{"compound": "SrCd₂P₂", "space_group": "No. 164", "method": "HSE06", "calculated minimum direct energy gap [eV]": 1.54, "experiment": "band gap 1.29 eV (a direct gap, at 298 K, by photoluminescence, on a powder)"}
{"compound": "Lu16V15SbO64", "space_group": "I-4m2", "method": "r2SCAN", "magnetic moment [μB per atom]": 0.00}
{"compound": "Tl₆TeO₆", "space_group": "No. 148", "method": "r2SCAN", "density ρ [g/cm3]": 9.50, "decomposition energy (negative if stable) [meV/atom]": -40, "cohesive energy (E_coh) [eV atom⁻¹]": 3.37}
{"compound": "CaMg6Zn2", "space_group": "P4/mmm", "method": "r2SCAN", "magnetic moment [μB per atom]": 0.00}